Calculated properties

formula; space group; method; remark; heat of formation [eV/atom]; experiment
CaY2Ge2; P4/mbm; PET-OMat-S (machine-learned potential); -; -0.7; -
HfTiO4 (hafnium titanate); P-4m2; GGA-PBEsol; -; -3.2; HfTiO4 (orthorhombic alpha-PbO2 type, disordered, Pbcn): formation enthalpy -2034 kJ/mol (powder, 298 K, oxide-melt solution calorimetry with tabulated oxide enthalpies)
Sr2TiZrO6; P4/mmm; GGA-PBEsol; -; -3.3; -
Fe3RuPtNi; P3m1; MACE-MPA-0 (machine-learned potential); not the ground state; 0.1; -
PtMoSe3Te; P3m1; LDA; doubtful: it includes the strain energy of another functional's geometry; -0.2; -
CuPt-type Ga2AsSb; -; GGA-PBE; -; -0.2; -
CoAgGe2; Pmn21; r²SCAN+rVV10; doubtful: it includes the strain energy of another functional's geometry; 0.2; -
GeSi3O8; R3m; GGA-PBE; -; -2.5; -